When SrGdCuO4 (space group #107) is calculated with LDA, the magnetic moment per atom is 1.0 μB per atom.

We ran rigid-ion Morse (force field) on orthorhombic perovskite barium titanate (uniaxially strained by +2% along [010]) (remark: doubtful) and found that its ΔE vs. the undeformed cell is 3.463 meV atom⁻¹ and its uniaxial tensile stress (negative in compression) is 4.307 GPa.

We ran GGA-PBEsol on AlGa2P3 (space group #44) (under an applied pressure of 8 GPa) and found that its calculated energy band gap is 1.3 eV.

We ran GW (G0W0 from PBE) on potassium antimonide (K3Sb) (space group #194) and found that its calculated energy band gap is 0.8 eV. Measurements on it find a band gap of 1.1 eV (hexagonal, n-type photocathode).

We ran PBE+D3(BJ) on VSnSe4 (space group #156) and found that its mean atomic volume is 23 A^3/atom.

When Pt3In2 (space group P63/mmc) (-0.75% uniaxial strain along [0001]) is calculated with GGA-PBEsol, the ΔE vs. the undeformed cell is 0.674 meV atom⁻¹ and the uniaxial tensile stress (negative in compression) is -1.541 GPa.

We ran HSEsol on VNbS4 (space group #187) and found that its highest spin moment of any atom is 1.112 μB.

When RuFeCTe (space group #31) is calculated with HSE06 (remark: not the ground state), the highest spin moment of any atom is 2.520 μB.

When OsSbS (space group #14) is calculated with HSE06@PBE, the calculated lowest direct bandgap is 2.078 eV. In experiments on it, the band gap is 1.2 eV (powder, 300 K, handbook value).

We ran PET-OMat-S (machine-learned potential) on Zr3AlN (space group #221) and found that its heat of formation is -0.9 eV per atom.

When SnSi4Ge5 (space group #160) ((0001) plane strained biaxially by +2%, remaining dimensions unchanged) is calculated with MACE-MPA-0 (machine-learned potential), the ΔE vs. the undeformed cell is 8.730 meV atom⁻¹ and the mean in-plane stress (negative in compression) is 2.874 GPa.

When Ga6AlP3As4 (space group #160) (uniaxially strained by -1.5% along [11-20]) is calculated with GGA-PBEsol, the mean transverse normal strain is 0.343 %.

We ran PET-MAD-S 1.6 (machine-learned potential) on SnGeO4 (space group Cmmm) (+1.5% uniaxial strain along [001]) and found that its ΔE vs. the undeformed cell is 2.565 meV atom⁻¹ and its uniaxial tensile stress (negative in compression) is 5.032 GPa.

We ran LDA on MgCuPCl (space group #160) and found that its density of states N(E) averaged over approximately E_F ± 0.2 eV is 0.269 states/eV per atom and its mean Fermi velocity ⟨v_F⟩ is 6.167 10⁵ m/s.

We ran GGA-PBEsol on Al3Sb2P (space group #36) and found that its mean atomic volume is 26 A^3/atom.

We ran GGA-PBE on RuCoPdSi6 (space group #107) ((110) plane strained biaxially by +3.6%, remaining dimensions unchanged) and found that its average nearest-neighbour interatomic distance is 2.434 Å, its shortest Ru–neighbor distance in the first coordination shell is 2.482 Å and its longest Ru bond length in the first coordination shell is 2.530 Å.

When VMoN2 (space group P-6m2) is calculated with GGA-PBE, the density of states N(E) averaged over approximately E_F ± 0.2 eV is 0.393 states/eV per atom and the mean Fermi velocity ⟨v_F⟩ is 3.744 10⁵ m/s.

When A-type Pr2O3 (space group P-3m1) (-1% biaxial strain in the (10-10) plane) is calculated with GGA-PBE, the cell length c is 5.946 Å, the ρ_calc is 7.224 g/cm^3, the average nearest-neighbour interatomic distance is 2.369 Å, the shortest Pr–neighbor distance in the first coordination shell is 2.306 Å, the longest Pr bond length in the first coordination shell is 2.702 Å and the strain perpendicular to the (10-10) plane is 1.164 %. In the lab, unstrained Pr2O3 (P-3m1) shows a = 3.85, c = 6 Å (powder X-ray diffraction). In the lab, unstrained Pr2O3 (hexagonal, P-3m1) shows a density of 7.07 g/cm³.

When Mo2CoNiSi2 (space group #166) (+1% (0001) biaxial strain) is calculated with GGA-PBEsol, the strain perpendicular to the (0001) plane is -1.108 %.

When BaPtP (space group #198) (uniaxially strained by +3% along [111]) is calculated with GGA-PBEsol, the unit-cell edge length a is 6.553 Å, the ρ_calc is 8.587 g/cm^3, the average nearest-neighbour interatomic distance is 2.613 Å, the shortest P–neighbor distance in the first coordination shell is 2.352 Å, the longest P bond length in the first coordination shell is 2.377 Å and the mean transverse normal strain is -0.865 %. Measurements on unstrained BaPtP (cubic LaIrSi-type, P213) find a = 6.533 Å (300 K, powder X-ray diffraction).

We ran LDA on PbGeO2 (space group Cmc21) (on the lattice of SnGeO2) and found that its calculated energy band gap is 1.4 eV.

When SbBN2 (space group #160) (-1.6% (0001) biaxial strain) is calculated with GGA-PBEsol, the mean atomic volume is 10 A^3/atom.

When magnesium orthosilicate (Mg2SiO4) (space group #139) is calculated with PBE+U, the calculated energy band gap is 3.6 eV. In experiments on Mg2SiO4 (forsterite, olivine, Pnma), the band gap is 8.8 eV (approximate).

We ran PET-OMat-S (machine-learned potential) on HfMn6Sn6 (space group #191) (uniaxially strained by +1.5% along [0001]) and found that its mean atomic volume is 18 A^3/atom.

We ran GGA-PBEsol on AuCuIn (space group #194) and found that its density of states N(E) averaged over approximately E_F ± 0.2 eV is 0.187 states/eV per atom.

When NbWMo3 (space group Fmm2) (-1% biaxial strain in the (001) plane) is calculated with MACE-MPA-0 (machine-learned potential), the mean atomic volume is 16 A^3/atom.

We ran SevenNet-0 (machine-learned potential) on Ag4TeO5 (space group #2) and found that its mean atomic volume is 15 A^3/atom.

When NbW (space group #166) is calculated with WC, the heat of formation is 0.4 eV per atom.

When Hg6ZnS7 (space group #119) is calculated with Stillinger-Weber (force field), the bulk modulus B_0 is 71 GPa.

We ran rVV10 on ZrSi4C3Ge2 (space group P3m1) and found that its heat of formation is 0.1 eV per atom.

When Y2PBrCl2 (space group Pmmm) is calculated with rSCAN, the density of states N(E) averaged over approximately E_F ± 0.2 eV is 0.197 states/eV per atom.

When CuAu-I ordered InGaAs2 is calculated with r²SCAN, the Debye temperature Θ_D from the average sound velocity is 289.9 K.